Computed values

At the G₀W₀@r2SCAN level, HgBaS2 (Pmc2_1) (cell and ions relaxed in r2SCAN+rVV10) shows a calculated Eg (direct) of 2.29 eV.
At the r2SCAN+D3 level, Y3Sc2Al3O12 (Ia-3d) shows a unit-cell parameter a of 12.297 Å. In experiments on it, a = 12.271 Å (garnet).
According to HSEsol, Bi2MoO6 (P21/c) has a calculated bandgap of 3.72 eV. Experiment gives Bi2MoO6 (Pca21) a band gap of 2.7 eV (direct, approximate).
At the rev-vdW-DF2 level, D022 vanadium trialuminide shows a total magnetic moment per atom of 0.00 μB/atom.
According to DFT-PBEsol, α-manganese molybdate (C2/m) has an average volume per atom of 13.6 Å3/atom. When MnMoO4 (C2/m) is measured, the volume is 14.23 Å³/atom (diffraction).
At the rVV10 level, gamma-germanium nitride shows a formation energy per atom of 0.08 eV/atom. When Ge3N4 (phase not stated) is measured, the formation enthalpy is -15.7 kcal/mol (298 K).
At the BEEF-vdW level, HfB2O5 (P21/c) shows a polycrystalline shear modulus G of 134 GPa, an isotropic modulus of elasticity E of 334 GPa, an isotropic Poisson ratio ν of 0.245, a single-crystal elastic constant C11 of 386 GPa, a single-crystal elastic constant C12 of 131 GPa and a single-crystal elastic constant C13 of 98.1 GPa.
According to rev-vdW-DF2, CdBiO2Cl (P2_1/m) has a unit-cell parameter a of 6.115 Å, a length of lattice vector b of 4.195 Å, a unit cell dimension c of 7.588 Å and a crystallographic angle β of 100.42 degrees. In the lab, it shows a = 7.588, b = 4.14, c = 6.059 Å (293 K, powder X-ray diffraction, on the paper's own axes).